Simulation summary

We ran GGA-PBEsol on AuCu3-type PuAl3 and found that its formation energy is -0.41 eV/atom. Experimentally, PuAl3 (phase not stated) has a formation enthalpy of -180.8 kJ/mol.
When CoPt2Cu in #123 is calculated with GGA-PBEsol, the volume is 13.1 Å³/atom.
When In3AlP3As in #25 is calculated with GGA-PBEsol, the transverse speed of sound in a polycrystal is 2.725 km/s and the elastic Debye temperature is 310.8 K.
We ran r²SCAN on In4Al3P4As3 in #160 (1.5 GPa) and found that its change in volume is -1.998 %.
We ran r2SCAN+D3(BJ) on C2H9N5O7 in P-1 and found that its lattice constant b is 9.040 Å, its lattice constant c is 12.55 Å, its density is 1.885 g/cm³ and its mean distance to the nearest neighbour is 1.135 Å. In experiments on it, a = 3.713, b = 9.097, c = 12.626 Å (single crystal, 173 K, single-crystal X-ray diffraction, on the paper's own axes).
We ran BLYP on SnPb2STe2 in #44 (remark: doubtful: it includes the strain energy of another functional's geometry) and found that its formation energy is -0.44 eV/atom.
We ran mBEEF on Ti5Ga2N3 in #166 (4 GPa) and found that its density of states within about 0.2 eV of the Fermi level is 0.492 states/eV per atom.
We ran r2SCAN+D3(BJ) on ZrPt2Se6 in #12 (-2.4% equibiaxial strain in (001)) and found that its hole mass (harmonic mean over directions) is 0.616 m_e, its energy relative to the unstrained cell is 6.797 meV/atom and its mean in-plane stress, positive in tension is -2.012 GPa.
When C4H3BrN2 in P21/c is calculated with PET-OMat-S+D3(BJ) (machine-learned potential), the lowest optical phonon at the zone centre (negative if imaginary) is -34.04 cm⁻¹.
We ran HSE on Cu2Al2Se2TeS in #1 and found that its theoretical smallest direct gap is 2.176 eV.
We ran SevenNet-l3i5 (machine-learned potential) on Sc4AlSeS2 in #10 and found that its shear modulus (Hill average) is 35.43 GPa, its Young's modulus (Hill average) is 92.77 GPa, its Poisson's ratio (Hill average) is 0.309, its longitudinal speed of sound in a polycrystal is 5.896 km/s, its transverse speed of sound in a polycrystal is 3.100 km/s and its elastic Debye temperature is 382.1 K.
When CrAs in I41md is calculated with r²SCAN, the density is 6.220 g/cm³, the mean distance to the nearest neighbour is 2.590 Å, the lattice constant a is 3.373 Å, the lattice constant c is 11.91 Å and the mean distance from the Cr site to its 6 nearest neighbours is 2.591 Å. When CrAs (B31 (MnP type), Pnma) is measured, the density is 6.81 g/cm³.
We ran PET-OMat-S (machine-learned potential) on CoPd3Ge2Si2 in P4mm and found that its lowest optical phonon at the zone centre (negative if imaginary) is 74.74 cm⁻¹.
We ran LDA on Co4AlB in #97 (parallel spin configuration) and found that its density of states within about 0.4 eV of the Fermi level is 1.167 states/eV per atom, its spin polarisation near the Fermi level is -51.11 % and its largest spin moment on one atom is 0.980 μB.
When HfFeSi in #129 is calculated with MACE-MPA-0 (machine-learned potential), the formation energy is -0.69 eV/atom.
We ran HSE on PdAuAl2 in P-3m1 (remark: doubtful: it includes the strain energy of another functional's geometry) and found that its formation energy is -0.57 eV/atom.
We ran evGW0+BSE on Cs2KYBr6 in #225 (+1.2% equibiaxial strain in (001)) and found that its binding energy of the lowest direct exciton is 1.513 eV, its energy of the lowest bright exciton is 5.692 eV and its refractive index at 589 nm with excitons is 1.734.
When Ta3NbO10 in #1 (-3% strain applied along the [100] axis) is calculated with LDA, the theoretical smallest direct gap is 2.841 eV.
When Ag2Cu7 in P-31m is calculated with r²SCAN, the bulk modulus is 143 GPa.
When Y2S2Te in #71 is calculated with GGA-PBEsol, the volume is 29.2 Å³/atom.
When C6H18Cr2N12 in #148 (4 GPa) is calculated with HSE, the mean electron effective mass is 2.38 m_e.
We ran GGA-PBEsol on ScGaTa2O8 in #8 (remark: doubtful) and found that its hole mass (harmonic mean over directions) is 2.834 m_e.
We ran r2SCAN+D3(BJ) on NbPtS4 in #10 and found that its volume is 19.7 Å³/atom.
We ran GLLB-SC on Zn2HgS2Te in I-4m2 (at 1.5 GPa) and found that its hole mass (harmonic mean over directions) is 0.217 m_e.